First-principles data

Ga$_3$NiMg$_2$ [R$\bar{3}$m] | SevenNet-l3i5 (machine-learned potential) | volume 16 Å³ per atom
Cr2B [I4/mcm], +2% biaxial strain in the (001) plane, other dimensions held | WC | density of states within about 0.2 eV of the Fermi level 0.954 states/eV per atom
SrSi2-type barium silicide | DFT-PBEsol | volume 25 Å³ per atom [lab value: BaSi2 (P-3m1): volume = 25.20 Å³/atom (diffraction)]
Ti6ZnGa [Pm-3], +4.5% biaxial strain in the (001) plane | SOGGA | density of states within about 0.2 eV of the Fermi level 1.043 states/eV per atom | energy relative to the unstrained cell 47.11 meV/atom | mean in-plane stress, positive in tension 10.36 GPa
V$_2$TiHfN$_4$ [Pmm2], uniaxial [001] strain of -1.6% | DFT-r2SCAN | lattice constant a 3.044 Å | lattice constant b 4.285 Å | lattice constant c 5.910 Å | density 8.279 g/cm³ | mean distance to the nearest neighbour 2.078 Å | shortest distance from Ti to its first shell of neighbours 2.052 Å
Pb$_2$ZrCaO$_6$ [F$\bar{4}$3m] | DFT-PBEsol | mean electron effective mass 0.34 electron masses
Pt$_2$Sr$_2$SiGe$_5$ [Amm2] | MACE-MPA-0 (machine-learned potential) | lowest optical phonon at the zone centre (negative if imaginary) 67.17 cm⁻¹
RuNi3Ge2Si2 [Amm2], -1% uniaxial strain along [010] | DFT-r2SCAN | volume 13 Å³ per atom
ZrPr$_2$O$_2$ [I4/mmm] | DFT-r2SCAN (remark: doubtful: it relaxed to a cell whose proportions differ from the given one's by over 8%) | volume 24 Å³ per atom
HgAg$_2$SiSTe$_3$ [Cm] | DFT-PBEsol | lowest optical phonon at the zone centre (negative if imaginary) 23.28 cm⁻¹
YMg$_2$PO$_6$ [R3] | DFT-r2SCAN (remark: doubtful) | hole mass (harmonic mean over directions) 5.899 m_e
WV$_8$ [I4/mmm] | DFT-PBEsol | lattice constant a 8.948 Å | lattice constant c 2.979 Å | density 8.235 g/cm³ | mean distance to the nearest neighbour 2.544 Å
IrNiSi [P4/nmm], at 1.5 GPa | DFT-r2SCAN | lattice constant a 3.503 Å | lattice constant c 5.972 Å | density 12.64 g/cm³ | mean distance to the nearest neighbour 2.326 Å | shortest distance from Ni to its first shell of neighbours 2.317 Å | longest distance from Ni to its first shell of neighbours 2.743 Å
InCu$_6$Pt [P$\bar{6}$m2], at 5 GPa | DFT-PBEsol | volume 13 Å³ per atom
IrMo$_4$Ti$_5$ [P4/mmm] | DFT-r2SCAN | density 8.749 g/cm³ | mean distance to the nearest neighbour 2.713 Å | lattice constant a 3.121 Å | lattice constant c 15.88 Å | mean distance from the Ir site to its 8 nearest neighbours 2.714 Å
NiSr$_2$TeO$_6$ [Immm], magnetic moments in a 120° spiral | PBEsol+U | largest spin moment on one atom 1.805 μB | energy relative to the parallel start -24.36 meV per Ni atom
GaIn$_2$P$_2$As [Cm] | DFT-r2SCAN | longitudinal speed of sound in a polycrystal 4.947 km/s | transverse speed of sound in a polycrystal 2.783 km/s | elastic Debye temperature 316.8 K
RuCu2 [P-3m1], on the lattice of NiCu2 | mBEEF | density of states within about 0.2 eV of the Fermi level 0.683 states/eV per atom | mean Fermi velocity 5.056 10⁵ m/s
Sc$_2$Ba$_2$S$_5$ [Ima2] | DFT-PBEsol | hole mass (harmonic mean over directions) 0.473 m_e
NiCo$_3$ [P4/mmm] | rMS-RPBEl | density of states within about 0.2 eV of the Fermi level 0.808 states/eV per atom | mean Fermi velocity 3.615 10⁵ m/s | spin polarisation near the Fermi level -65.15 % | largest spin moment on one atom 1.840 μB
CdGaFe$_6$ [P4/mmm], lattice fixed to that of Fe$_6$GaIn | DFT-PBEsol | density of states within about 0.2 eV of the Fermi level 0.716 states/eV per atom | spin polarisation near the Fermi level -39.10 % | shear modulus (Hill average) 54.59 GPa | Young's modulus (Hill average) 147.6 GPa | elastic constant C11 192.2 GPa | elastic constant C12 158.1 GPa
SrB$_2$PtO$_6$ [R$\bar{3}$] | DFT-PBEsol | elastic Debye temperature 419.5 K
SnGePb$_6$ [Pmm2], at 1.5 GPa | DFT-r2SCAN | longest distance from Pb to its first shell of neighbours 2.954 Å | change in volume -3.984 %
AlNF [C2/m], on the lattice of InNF | DFT-HSE06 | mean electron effective mass 0.62 electron masses
AlMo$_3$C$_2$ MAX phase | DFT-r2SCAN | density 7.548 g/cm³ | mean distance to the nearest neighbour 2.227 Å | lattice constant a 3.051 Å | lattice constant c 18.50 Å | mean distance from the Al site to its 12 nearest neighbours 2.934 Å
ZrLaN$_2$ [R$\bar{3}$m], ε$_{biax}$ = +0.75% in the (0001) plane | SG4 | volume 14 Å³ per atom
CuPt$_7$ [Fm$\bar{3}$m], at 2.5 GPa | DFT-PBEsol | density of states within about 0.2 eV of the Fermi level 1.160 states/eV per atom
α-cristobalite SiO2 [P41212] | rigid-ion Morse (force field) | volume 13 Å³ per atom [lab value: volume = 14.35 Å³/atom (diffraction)]
CsTlSe [P4/nmm] | DFT-r2SCAN | formation energy -0.9 eV per atom
SiTe$_2$ (silicon ditelluride) [Pa$\bar{3}$], uniaxial [111] strain of -0.8% | DFT-PBEsol | volume 25 Å³ per atom
Mn$_5$Ca$_5$O$_{13}$ [P4/m] | DFT-HSE06 (remark: not the ground state) | largest spin moment on one atom 3.383 μB
Mg3ZnS3Te [Pm] | PBE0 | theoretical smallest direct gap 3.561 eV | median energy of the optical transitions 7.660 eV